* Li6SiMoO8 (Pm, no. 6): PET-OMAD-S (machine-learned potential) lowest optical-branch frequency at the BZ center (negative for an imaginary mode) 131.9 cm⁻¹
* SiGe (I-4m2), on the lattice of SiSn: PBEsol DOS near E_F (about ±0.2 eV) 0.461 states/eV per atom, average v_F 11.66 10⁵ m/s
* MoTe2 (molybdenum(IV) telluride), ultrathin sheet, -1% biaxial strain in its plane: LDA lowest optical-branch frequency at the BZ center (negative for an imaginary mode) 120.4 cm⁻¹
* indium gallium aluminum nitride (InGa3Al2N6) (Cm, no. 8), +2% biaxial strain in the (001) plane, other dimensions held: r2SCAN (remark: doubtful) hole eff. mass (directional harmonic avg.) 0.621 mₑ
* scheelite strontium tungsten oxide (I4_1/a, no. 88), +3.6% uniaxial strain along [001], other dimensions held: PBEsol effective mass of electrons 2.71 mₑ
* barium calcium hafnium oxide (BaCaHf2O6) (Fm-3m, no. 225), on the lattice of BaCaTi2O6: rSCAN computed lowest direct bandgap 4.476 eV
* Zn6Bi3BrCl2 (P31m, no. 157): rVV10 DOS near E_F (about ±0.4 eV) 0.210 states/eV per atom
* copper niobium oxide (CuNbO3) (R-3c, no. 167): SevenNet-0+D3(BJ) (machine-learned potential) shear modulus (VRH average) 51.55 GPa, Young's modulus E in the Hill approximation 142.9 GPa, elastic stiffness coefficient c11 319.6 GPa, elastic stiffness coefficient c12 209.3 GPa, elastic stiffness coefficient c13 165.7 GPa, elastic stiffness coefficient c33 226.5 GPa
* ZrSi5N8 (R-3m, no. 166): PBEsol static ε_r 27.0
* scandium indium yttrium nitride (Sc2InYN4) (Cmmm, no. 65): PET-OMat-S (machine-learned potential) lowest optical-branch frequency at the BZ center (negative for an imaginary mode) 112.5 cm⁻¹
* yttrium indium nitride (YIn4N5) (R-3m, no. 166): PBE volume per atom 13.6 Å3/atom
* normal spinel magnesium orthostannate (Fd-3m, no. 227): HSE03 computed bandgap 3.44 eV
* ZrNbCN (P4mm, no. 99), +3% uniaxial strain along [001], other dimensions held: PBE nearest-neighbor distance averaged over all atoms 2.271 Å, shortest center-to-vertex distance in the Nb coordination polyhedron 2.240 Å, maximum distance from Nb to its first-shell neighbors 2.462 Å
* antifluorite dilithium telluride: MS2 volume per atom 22.6 Å3/atom; vs experiment: volume = 22.93 Å³/atom (diffraction)
* Ti5CN4 (R-3m, no. 166), -2% biaxial strain in the (0001) plane: PBEsol strain perpendicular to the (0001) plane 1.347 %
* LiCrSSe (Cm, no. 8): PBEsol net spin moment 0.00 μB/atom
* Ru-Co-Ni compound RuCo2Ni (Pmm2, no. 25): PBE volume per atom 11.7 Å3/atom
* HgZn2SeTe2 (P3m1, no. 156), +1.5% biaxial strain in the (10-10) plane: r2SCAN lowest optical-branch frequency at the BZ center (negative for an imaginary mode) 26.34 cm⁻¹
* scandium gallium aluminum oxide (Sc2GaAlO6) (Cm, no. 8): optB88-vdW (remark: doubtful: it includes the strain energy of another functional's geometry) formation energy -3.23 eV per atom
* Mo4Al2CO (P-3m1, no. 164): PBE (remark: doubtful: it includes the strain energy of another functional's geometry) formation energy -0.28 eV per atom
* palladium nickel germanide (PdNiGe2) (Pmn2_1, no. 31), -3.6% biaxial strain in the (001) plane, other dimensions held: PBEsol computed bandgap 0.00 eV
* W2SSe3 (P2/m, no. 10): HSE06@PBE computed lowest direct bandgap 1.605 eV
* sodium neodymium oxide (NaNdO2) (I4_1/amd, no. 141): HSEsol (remark: not the ground state) largest local spin magnetic moment μ_spin 2.829 μ_B
* LiInS2 (lithium indium disulfide) (P3m1, no. 156): PET-MAD-S 1.6 (machine-learned potential) lowest optical-branch frequency at the BZ center (negative for an imaginary mode) 62.30 cm⁻¹